Calculated properties

[M06-SX] Li3N (Pm-3m): volume = 14 Å³/atom; vs expt.: Li3N (P6/mmm): volume = 11.36 Å³/atom (diffraction)
[DFT-HSE06] AgIr2Mg6 (No. 164): bulk modulus = 85 GPa
[N12-SX] MnLaNP (No. 129): calculated band gap = 0.0 eV
[SevenNet-l3i5+D3(BJ) (machine-learned potential)] ordered Hf0.8Zr0.2S1.8Se0.2 (No. 156): energy of formation = -1.7 eV/atom
[MACE-MPA-0 (machine-learned potential)] NbMnAl (P63/mmc): energy of formation = -0.2 eV/atom
[MACE-MPA-0 (machine-learned potential)] Sn3Ru4Mn (No. 139): bulk modulus = 184 GPa
[DFT-PBEsol] Pb3CdS3Se (No. 160), in the MgPb3S3Se lattice: mean electron mass = 0.22 m_e
[DFT-HSE06] MoNbSi2C4 (No. 156) (remark: doubtful: it includes the strain energy of another functional's geometry): energy of formation = 0.1 eV/atom
[DFT-HSE06] RaCrS2 (P4/nmm), +4.5% biaxial strain in the (001) plane: largest spin moment on one atom = 3.457 μB
[DFT-HSE06] Al6K (No. 221): energy of formation = 0.3 eV/atom
[r2SCAN+D3(BJ)] He (No. 229), at 1.5 GPa (remark: doubtful: two programs disagree under rVV10): volume = 11 Å³/atom
[LAK] ordered Mg0.8Hg0.2S0.4Te0.6 (No. 8) (remark: doubtful: it includes the strain energy of another functional's geometry): energy of formation = -1.0 eV/atom
[MACE-MPA-0 (machine-learned potential)] Ta2Mg2O7 (No. 227): shear modulus (Hill average) = 99.18 GPa, Young's modulus (Hill average) = 244.4 GPa, elastic constant C11 = 290.0 GPa, elastic constant C12 = 83.20 GPa, elastic constant C44 = 96.46 GPa, Poisson's ratio (Hill average) = 0.232
[DFT (LDA)] InBr3, two-dimensional (2D) nanosheet (remark: doubtful): mean electron mass = 1.47 m_e
[BLYP] CuPd2CaSrGe3 (No. 1), +2% strain applied along the [001] axis: density of states within about 0.4 eV of the Fermi level = 0.562 states/eV per atom
[optB88-vdW] ordered InP0.5Sb0.5 (No. 115), at 4.5 GPa: density of states within about 0.2 eV of the Fermi level = 0.383 states/eV per atom, mean Fermi velocity = 9.882 10⁵ m/s
[DFT-PBEsol] Cd2Ga2Sn3 (P-1): volume = 24 Å³/atom
[HSE06+D3(BJ)] C8H20Cl4Se2Sn (P21/c), at 1 GPa (remark: doubtful): hole mass (harmonic mean over directions) = 3.347 m_e
[DFT-PBEsol] ZrGeO4 (No. 12): onset of strong absorption (10 per μm) = 4.505 eV, reflectance at 589 nm = 12.95 %, refractive index at 589 nm = 2.124, extinction coefficient at 589 nm = 0.000, refractive index at 193 nm = 2.229, extinction coefficient at 193 nm = 1.062
[MS-B86bl] Co4PdPt3 (Cm): density of states within about 0.2 eV of the Fermi level = 0.700 states/eV per atom, spin polarisation near the Fermi level = -62.38 %, largest spin moment on one atom = 2.108 μB
[DFT-PBEsol] VCuO3 (No. 204), under biaxial strain of -1% in the (001) plane: density of states within about 0.4 eV of the Fermi level = 0.507 states/eV per atom, energy relative to the unstrained cell = 3.193 meV/atom, mean in-plane stress, positive in tension = -4.956 GPa
[DFT-PBEsol] Y2BiO2 (I4/mmm): volume = 20 Å³/atom
[PBEsol+D3(BJ)] AgBSe2 (No. 122): volume = 18 Å³/atom
[B3LYP] cassiterite (SnO2), (100) in-plane biaxial strain of +3%, no out-of-plane cell relaxation: calculated smallest direct gap = 2.423 eV; vs expt.: unstrained SnO2 (rutile, P42/mnm): band gap = 3.8 eV (powder, UV-vis-NIR diffuse reflectance)
[HSE06+D3] tellurite (TeO2), (001) in-plane biaxial strain of -4.5%, no out-of-plane cell relaxation: mean distance to the nearest neighbour = 1.898 Å, shortest distance from Te to its first shell of neighbours = 1.895 Å, longest distance from Te to its first shell of neighbours = 2.117 Å
[DFT-r2SCAN] Cd7Se3Te4 (R3m), +2.4% shear strain between [1-100] and [0001]: mean distance to the nearest neighbour = 2.728 Å, shortest distance from Te to its first shell of neighbours = 2.799 Å, longest distance from Te to its first shell of neighbours = 2.839 Å
[PET-OMat-S (machine-learned potential)] ZnMgPbSe3 (No. 156): volume = 30 Å³/atom
[WC] Hf6InGaN (P3m1) (remark: doubtful: it includes the strain energy of another functional's geometry): energy of formation = -0.6 eV/atom
[DFT-r2SCAN] RbCoGaF6 (P-31c): calculated band gap = 0.0 eV
[SevenNet-l3i5 (machine-learned potential)] Cu3PbTe2Se2 (No. 42): shear modulus (Hill average) = 5.18 GPa, Young's modulus (Hill average) = 14.99 GPa, Poisson's ratio (Hill average) = 0.446, longitudinal speed of sound in a polycrystal = 2.879 km/s, transverse speed of sound in a polycrystal = 0.899 km/s, elastic Debye temperature = 102.6 K
[rev-vdW-DF2] alpha-nitrogen (N): mean electron mass = 1.79 m_e
[GW (G0W0@r2SCAN)] SiC (No. 156), under biaxial strain of +1% in the (11-20) plane: calculated smallest direct gap = 3.982 eV; vs expt.: unstrained SiC (cubic, F-43m): smallest direct gap = 6.0 eV (300 K)